First-principles data

ZnGaGeAs3 (P2221), (201) surface by r²SCAN -> specific surface energy 0.84 J/m²
Sc<sub>3</sub>NiSi<sub>2</sub> (Pnma, orthorhombic) by r²SCAN -> rigidity modulus 57 GPa, modulus of elasticity in tension 143 GPa
fluorite-type PtAl<sub>2</sub> by r²SCAN -> enthalpy of formation -0.97 eV/atom; vs measured: formation enthalpy = -252 kJ/mol (quoted from the de Boer and Pretorius compilations)
La<sub>6</sub>Rh<sub>3</sub>Ir (P2<sub>1</sub>/m, monoclinic) by r²SCAN+rVV10 -> ρ 7.97 g/cc, ΔE vs. competing phases 46 meV per atom, atomization energy per atom 5.69 eV/atom, total DOS at the Fermi energy 0.59 per eV per atom
Ta5GaSn2 (I4/mcm), (110) surface, sites: 1 by RPA, on RPBE's structures -> hydrogen adsorption energy in the random phase approximation -1.00 eV
FeCoGa4 (I4/mmm) by r²SCAN -> maximum local moment m<sub>max</sub> 1.95 Bohr magnetons, saturation magnetization 0.07 T, magnitude of the spin polarisation P at the Fermi energy 56 %
Sc<sub>6</sub>Se<sub>2</sub>S (P2<sub>1</sub>/c, monoclinic) by r²SCAN -> magnetization M 0.00 μB/atom
Cu<sub>2</sub>ZnIn<sub>2</sub>S<sub>5</sub> (C222<sub>1</sub>, orthorhombic) by r²SCAN+rVV10 -> calculated band gap 0.63 eV
Bi<sub>2</sub>Mg<sub>4</sub>O<sub>9</sub> (P-3c1, trigonal) by r²SCAN+rVV10 -> magnetization M 0.00 μB/atom
Zr2CoCuSn2 (P-4m2) by PBEsol -> enthalpy of formation -0.56 eV/atom
YSc<sub>3</sub>O<sub>6</sub> (Ia-3, cubic) by r²SCAN+rVV10 -> calculated direct gap E<sub>g</sub>^dir 4.23 eV
Rb<sub>4</sub>AuS (P4/nmm, tetragonal) by r²SCAN+rVV10 -> cell volume per atom 57.2 Å³/atom
Nb<sub>2</sub>WB<sub>2</sub> (P4/mbm, tetragonal), (201) surface by r²SCAN -> WF 4.48 eV
TaWB<sub>2</sub> (Amm2, orthorhombic), (001) surface by the study of adsorption in HSE06 (starting from r²SCAN's structures) -> E<sub>ad</sub> of O using HSE06 -0.68 eV
CoTcSb<sub>2</sub>O<sub>6</sub> (C2/c, monoclinic) by r²SCAN+U -> cell volume per atom 12.9 Å³/atom
Zr<sub>2</sub>CuSb<sub>3</sub> (P-4m2, tetragonal) by r²SCAN+rVV10, for its lowest face -> surface energy γ 0.89 J/m², work function 4.71 eV